Calculated properties

According to EV93, Cd2 Cl1 I2 Mg1 P1 in Pm has an average high-frequency dielectric constant of 4.356 and an orientationally averaged refractive index in the long-wavelength limit of 2.087.
At the rev-vdW-DF2 level, In4As3Sb in R3m shows an average volume per atom of 31.4 A^3/atom.
When unstrained MoPt2 (Immm) is measured, the volume is 14.77 Å³/atom (diffraction). According to LDA, MoPt2 in Immm (-1.5% uniaxial strain along [100]) has an average volume per atom of 14.5 A^3/atom.
At the r²SCAN level, C1 Fe1 Y2 Zn1 in P4/mmm (uniaxial ε_[110] = +3.6%, ε⊥ = 0) shows a density of states within about 0.2 eV of the Fermi energy of 0.430 states/eV per atom, an energy relative to the unstrained structure of 11.56 meV/atom and an applied uniaxial stress (σ > 0 for tension) of 5.578 GPa.
At the HSE03 level, C1 Si3 Sn2 in Imm2 ((100)-plane biaxial strain: +1.5%) shows a theoretical electronic band gap of 0.00 eV.
According to optPBE-vdW, As1 Ba1 Rb1 in P63/mmc has an average volume per atom of 35.4 A^3/atom.
At the PET-OMAD-S+D3(BJ) (machine-learned potential) level, I6 Li2 Sn1 in R-3 shows an elastic stiffness constant C44 of 8.04 GPa and a Hill-averaged Poisson ratio of 0.281.
At the r²SCAN level, Br2 Cl2 Li2 Zn1 in Cmm2 shows an avg. distance from Cl to its 3 NNs of 2.343 Å.
According to r2SCAN+rVV10, Cd2 Pb1 Rb2 Te4 in C2/m has an average volume per atom of 36.3 A^3/atom.
At the HSE06 level, Mo9 Ta2 Ti1 in Immm shows a density of states within about 0.4 eV of the Fermi energy of 0.476 states/eV per atom, a maximum phonon frequency at Γ (simulation cell) of 304.1 cm⁻¹ and an enthalpy of mixing ΔH_mix from the Fm-3m end members TaMo3 and TiMo3 of -4.503 meV/atom.
At the r²SCAN level, ordered Al1.5In0.5S3 in R3 (at the lattice parameters of Sc3InS6) shows a low-frequency dielectric constant of 38.1.
According to HSE06+D3, bcc SF6 in Im-3m has a theoretical electronic band gap of 9.32 eV.